Simulation summary

At the rVV10 level, cubic Al3 Rh1 (Pm-3n) (remark: without LO-TO splitting) shows an ω_max(Γ) of 555 cm^-1. At the vdW-DF-cx level, rhombohedral ZnIn2S4 (R3m) (remark: without LO-TO splitting) shows an ω_max(Γ) of 351 cm^-1. In the lab, unstrained Br1 F6 Rb1 (R-3) shows a highest zone-centre phonon of 564 cm⁻¹ (powder, Raman spectroscopy at room temperature). At the r2SCAN level, rhombohedral Br1 F6 Rb1 (R-3m) ((10-10) biaxial strain, ε = +3%) (remark: without LO-TO splitting) shows an ω_max(Γ) of 560 cm^-1. At the PBEsol level, rhombohedral O2 Sr1 Zn1 (R-3m) (remark: without LO-TO splitting) shows an ω_max(Γ) of 759 cm^-1. According to PBEsol, Mg2CdTe3 (Cmc21) (remark: without LO-TO splitting) has an ω_max(Γ) of 254 cm^-1. Experimentally, unstrained GaSe (hexagonal layered (beta), P63/mmc) has a highest zone-centre phonon of 306.4 cm⁻¹ (single crystal, Raman scattering). According to PET-OMat-S+D3(BJ) (machine-learned potential), 2H β-GaSe (+2% biaxial strain parallel to (10-10), zero out-of-plane strain) (remark: without LO-TO splitting) has an ω_max(Γ) of 295 cm^-1. In experiments on unstrained Si3N4 (P31c), the highest zone-centre phonon is 1034 cm⁻¹ (powder, Raman spectroscopy at room temperature). According to PBEsol, α-Si3N4 ((11-20) biaxial strain, ε = +3%) (remark: without LO-TO splitting) has an ω_max(Γ) of 974 cm^-1. According to PBEsol, tetragonal Ag2 Cu1 Pd5 (I4/mmm) (remark: without LO-TO splitting) has an ω_max(Γ) of 240 cm^-1. According to HSE06, orthorhombic Al4 Ni3 Pt1 (Pmmm) (keeping the Ru3PtAl4 lattice) (remark: without LO-TO splitting) has an ω_max(Γ) of 312 cm^-1. According to Stillinger-Weber (force field), rhombohedral Cd4 S3 Se2 Zn1 (R3m) (remark: without LO-TO splitting) has an ω_max(Γ) of 421 cm^-1. According to PBEsol, tetragonal Hf1 Te4 (P4/mcc) (remark: without LO-TO splitting) has an ω_max(Γ) of 170 cm^-1. According to PBEsol, AuIn2 (Fm-3m) (-0.5% biaxial strain in the (110) plane) (remark: without LO-TO splitting) has an ω_max(Γ) of 122 cm^-1. According to r²SCAN+D3(BJ), trigonal S2 Se4 Sn2 Zr1 (P3m1) (uniaxially strained by -1.2% along [0001]) (remark: without LO-TO splitting) has an ω_max(Γ) of 324 cm^-1. Measurements on unstrained SiS2 (bulk chain structure of edge-sharing tetrahedra, Ibam) find a highest zone-centre phonon of 630 cm⁻¹ (Raman). At the PBEsol level, SiS2 (Pna21) (+0.75% biaxial strain in the (001) plane) (remark: without LO-TO splitting) shows an ω_max(Γ) of 560 cm^-1. At the PBEsol level, monoclinic Co1 Si1 Sn1 (P2_1/m) (remark: without LO-TO splitting) shows an ω_max(Γ) of 419 cm^-1. At the AM05 level, L12-ordered Fe3Pt (remark: without LO-TO splitting) shows an ω_max(Γ) of 292 cm^-1. At the r2SCAN level, W2RuNi (Pmm2) (+2% uniaxial strain along [001]) (remark: without LO-TO splitting) shows an ω_max(Γ) of 239 cm^-1. According to PBEsol, tetragonal Ag1 Ca1 Si3 (I4mm) (remark: without LO-TO splitting) has an ω_max(Γ) of 374 cm^-1. According to HSE06, rhombohedral F6 Ni1 Pt1 (R-3) (remark: without LO-TO splitting) has an ω_max(Γ) of 641 cm^-1. Experiment gives Cl (Cmce) a highest zone-centre phonon of 540 cm⁻¹ (15 K, Raman spectroscopy). At the rVV10 level, monoclinic Cl (P2_1/c) (remark: without LO-TO splitting) shows an ω_max(Γ) of 421 cm^-1. At the PBEsol level, beta-MoGe2 (under +1.5% shear between [001] and [100]) (remark: without LO-TO splitting) shows an ω_max(Γ) of 265 cm^-1. According to rVV10, trigonal S7 Se1 Ti2 W2 (P3m1) (+3% biaxial strain parallel to (0001), zero out-of-plane strain) (remark: without LO-TO splitting) has an ω_max(Γ) of 389 cm^-1. According to PBEsol, rhombohedral C1 Ga1 O1 Sc1 (R-3m) (keeping the ScAlCO lattice) (remark: without LO-TO splitting) has an ω_max(Γ) of 676 cm^-1. At the HSE06 level, FeB-type HfSi (Pnma) ((100) biaxial strain, ε = +1.5%) (remark: without LO-TO splitting) shows an ω_max(Γ) of 392 cm^-1. At the PET-OMAD-S (machine-learned potential) level, monoclinic Li1 P1 S1 Se1 (Pm) (remark: without LO-TO splitting) shows an ω_max(Γ) of 517 cm^-1. According to PET-OMAD-S (machine-learned potential), AlTe (Fm-3m) (-1.5% uniaxial strain along [001]) (remark: without LO-TO splitting) has an ω_max(Γ) of 193 cm^-1. According to PBEsol, monoclinic Mn6 S1 Se2 Te3 (Pm) (keeping the Mg6SSe2Te3 lattice) (remark: without LO-TO splitting) has an ω_max(Γ) of 248 cm^-1. According to PBEsol, MoB3 (C2/m) (remark: without LO-TO splitting) has an ω_max(Γ) of 854 cm^-1. According to SevenNet-0 (machine-learned potential), orthorhombic Co1 O6 Pt3 (Cmmm) (remark: not the ground state; without LO-TO splitting) has an ω_max(Γ) of 686 cm^-1. At the PBEsol level, cubic Mn7 Pd1 (Im-3m) (remark: without LO-TO splitting) shows an ω_max(Γ) of 323 cm^-1. According to HSE06, orthorhombic Cs1 Hg2 (Imma) (remark: doubtful: it relaxed to a cell whose proportions differ from the given one's by over 8%; without LO-TO splitting) has an ω_max(Γ) of 58 cm^-1. At the r2SCAN level, orthorhombic Ca2 Mg1 O3 (Immm) (at a pressure of 1.5 GPa) (remark: without LO-TO splitting) shows an ω_max(Γ) of 486 cm^-1.